{"compound": "SrCa3Pd4P4", "space_group": "Pmm2", "method": "MACE-MPA-0 (machine-learned potential)", "average volume per atom [Å³/atom]": 20.5}
{"compound": "Ni3Ti-type TiPd3", "method": "HISS", "average volume per atom [Å³/atom]": 14.6, "experimental value": "TiPd3 (Pm-3m): volume = 13.94 Å³/atom (diffraction)"}